Bi2WO6 (space group Aea2, no. 41) (+1.6% uniaxial deformation along [001]) was studied in HSE06@PBE, where its calculated smallest direct gap equals 3.517 eV.

Within WC, La2YLuO6 (space group P3m1, no. 156) (at p = 3 GPa) is found to have a calculated smallest direct gap of 3.457 eV.

Within DFT (r2SCAN), pyrochlore Lu2Ti2O7 (at p = 2 GPa) is found to have a calculated smallest direct gap of 3.132 eV.

Within DFT-PBE, HfO2 (space group P4_2/mnm, no. 136) (with the lattice vectors of IrO2) is found to have a calculated smallest direct gap of 4.451 eV. Measurements on unstrained HfO2 (monoclinic, P21/c) find a smallest direct gap of 5.61 eV (powder, 300 K, diffuse reflectance).

Within DFT (r2SCAN), ordered InAs0.5P0.5 (space group P-4m2, no. 115) (biaxial ε∥ = +1.2%, (001) plane) is found to have a calculated smallest direct gap of 0.408 eV.

Within DFT (r2SCAN), cubic perovskite CsCaBr3 (space group Pm-3m, no. 221) is found to have a calculated smallest direct gap of 5.442 eV.

Na3ScF6 (space group Fm-3m, no. 225) (with the lattice vectors of Na3AlF6) was studied in HSEsol, where its calculated smallest direct gap equals 8.378 eV.

Within hybrid DFT (HSE06), In3Ga2PAs4 (space group Imm2, no. 44) ([001], [010] shear strain component = +4.5%) is found to have a calculated smallest direct gap of 0.463 eV.

Bi2S3 (space group Pnma, no. 62) was studied in hybrid DFT (HSE06), where its calculated smallest direct gap equals 1.874 eV. Measurements on Bi2S3 (Pnma) find a smallest direct gap of 1.7 eV (electrodeposited film).

InAlPSb (space group Pmm2) was studied in DFT-PBEsol, where its calculated smallest direct gap equals 0.261 eV.

Pb2CaWO6 (space group Fm-3m, no. 225) was studied in DFT-PBEsol, where its calculated smallest direct gap equals 2.322 eV.

Within HSE06@PBE, Sr2HgGa2O6 (space group R-3m, no. 166) (with the lattice vectors of Ba2HgGa2O6) is found to have a calculated smallest direct gap of 2.057 eV.

Sr2OI2 (space group Cmmm, no. 65) (with the lattice vectors of Ba2OI2) was studied in hybrid DFT (HSE06), where its calculated smallest direct gap equals 3.245 eV.

Within DFT (r2SCAN), AlBN2 (space group Cm, no. 8) (+1.6% (100) biaxial strain, out-of-plane dimension fixed) is found to have a calculated smallest direct gap of 3.975 eV.

LaLuO3 (space group P21/m) (+1% biaxial strain in the (001) plane) was studied in DFT-PBE, where its calculated smallest direct gap equals 4.123 eV. When unstrained LaLuO3 (perovskite, Pnma) is measured, the optical gap is 5.6 eV.

BaPbZr2O6 (space group I4mm, no. 107) was studied in HSE06@PBE, where its calculated smallest direct gap equals 5.277 eV.

ordered Si1.5Ge1.5N4 (space group R3, no. 146) was studied in PBE0, where its calculated smallest direct gap equals 5.504 eV.

Within PBE0@PBE, Al3P2As (space group P3m1) (+1.5% uniaxial strain along [1-100]) is found to have a calculated smallest direct gap of 3.079 eV.

Within HSE06@PBE, MgSiSb2 (space group Pna2_1, no. 33) is found to have a calculated smallest direct gap of 1.527 eV.

GaAl2N3 (space group P3m1, no. 156) (biaxial ε∥ = +1%, (0001) plane) was studied in PBE0@PBE, where its calculated smallest direct gap equals 4.911 eV. Measurements on GaAl2N3 (alloy, P63mc) find a band gap of 4.87 eV (film, optical transmittance and reflectance).

Li2ThN2 (space group P-3, no. 147) (at p = 9 GPa) was studied in AM05, where its calculated smallest direct gap equals 2.291 eV.

Within HSE06+D3(BJ), HgSiNP (space group P3m1, no. 156) (+0.75% uniaxial deformation along [11-20]) is found to have a calculated smallest direct gap of 0.890 eV.

ordered Sn0.5Ge0.5O2 (space group Pnc2, no. 30) was studied in GW (G0W0 from PBE), where its calculated smallest direct gap equals 2.948 eV.

RbKH4N2 (space group Pm) (+1.5% uniaxial strain along [100]) was studied in GW (G0W0 from PBEsol), where its calculated smallest direct gap equals 4.586 eV.

Ga2Al2P3As (space group Pm, no. 6) (biaxial ε∥ = +2.4%, (100) plane) was studied in HSE06@PBE, where its calculated smallest direct gap equals 1.885 eV.

Within HSE06@PBE, GeSiO4 (space group P2) is found to have a calculated smallest direct gap of 6.429 eV.

Within GW (G0W0 from PBE), ScInAlN3 (space group P3m1, no. 156) is found to have a calculated smallest direct gap of 3.557 eV.

RbAlO2 (space group Fd-3m, no. 227) (biaxial ε∥ = -1.5%, (110) plane) was studied in DFT (LDA), where its calculated smallest direct gap equals 3.210 eV.

ordered W0.25Mo0.75O3 (space group Pm, no. 6) was studied in DFT-PBE, where its calculated smallest direct gap equals 2.193 eV.

Within DFT (r2SCAN), CsBr2Cl (space group P4/mmm, no. 123) is found to have a calculated smallest direct gap of 2.056 eV.

GeBi2S2Te2 (space group R3m, no. 160) was studied in DFT (LDA), where its calculated smallest direct gap equals 0.526 eV.

Within PBE+D3(BJ), Sn2S3Se (space group P3m1) (+1% biaxial strain in the (0001) plane) is found to have a calculated smallest direct gap of 0.773 eV.